Computed values

Hf2RuAl3 (P63/mmc) | DFT-r2SCAN | unit-cell edge length a: 5.233 Å | lattice constant c: 8.444 Å | density ρ: 8.940 g/cc | mean NN distance: 2.729 Å | minimum first-shell coordination distance d_min of Ru: 2.597 Å | distance from ruthenium to the furthest atom in its first coordination sphere: 2.597 Å
C26H10N4 (P-1), under 4 GPa pressure | r2SCAN+rVV10 | V/N: 8.9 Å³ per atom; vs expt.: C26H10N4 (P-1) at ambient pressure: volume = 12.45 Å³/atom (100 K, diffraction)
Ga5FeU (P4/mmm) | DFT-r2SCAN | total magnetic moment per atom: 0.16 μ_B/atom
C4H5N3O2 (P1) | r2SCAN+D3(BJ) | harmonic average of the effective mass of holes over crystal directions: 1.595 m₀
W2HfSi2C5 (R3m) | DFT-PBEsol | V/N: 12.3 Å³ per atom
VInSrBaO6 (F-43m) | HSE06+BSE | EB of the lowest-lying direct exciton: 0.959 eV | E_opt (first bright exciton): 2.826 eV
Al3ZnAsSe4 (P1) | DFT-PBEsol | enthalpy of formation: -0.71 eV/atom
BaPt3Ge (I4mm), on the lattice of BaAu3Ge | DFT-r2SCAN | DOS near EF (about ±0.2 eV): 0.591 states/eV per atom
ScBa2C4 (I4/mmm) | DFT-r2SCAN | V/N: 20.1 Å³ per atom
Pt (R-3m) | DFT-PBEsol | V/N: 15.1 Å³ per atom; vs expt.: Pt (Fm-3m): volume = 15.09 Å³/atom (diffraction)
palmierite-type Nb2Ba3O8 | DFT-HSE06 | unit-cell edge length a: 6.092 Å | lattice constant c: 21.19 Å | density ρ: 5.309 g/cc | mean NN distance: 2.019 Å | minimum first-shell coordination distance d_min of Nb: 1.822 Å | distance from niobium to the furthest atom in its first coordination sphere: 1.844 Å; vs expt.: a = 6.048, c = 21.289 Å (diffraction)
HfAuMn (I4mm), on the lattice of HfPdMn | DFT (LDA) | total magnetic moment per atom: 0.00 μ_B/atom